DFT results

Task: estimate the PET-OMat-S (machine-learned potential) result for B2 NiMn [Pm-3m] (remark: without LO-TO splitting).
Answer: maximum zone-center phonon frequency (no LO-TO splitting) 243 1/cm

Task: estimate the DFT-r2SCAN result for monoclinic Sr₃Si₂P₄ [C2/c] (remark: without LO-TO splitting).
Answer: maximum zone-center phonon frequency (no LO-TO splitting) 498 1/cm

In the lab, unstrained CuCl (F-43m) shows a highest zone-centre phonon of 166 cm⁻¹ (4.2 K, inelastic neutron scattering).
Task: estimate the GFN1-xTB (tight binding) result for wurtzite CuCl [P63mc] (-1.6% uniaxial strain along [1-100]) (remark: without LO-TO splitting).
Answer: maximum zone-center phonon frequency (no LO-TO splitting) 257 1/cm

Task: estimate the SevenNet-0 (machine-learned potential) result for orthorhombic Pd₂NiSn [Pmmn] (remark: without LO-TO splitting).
Answer: maximum zone-center phonon frequency (no LO-TO splitting) 194 1/cm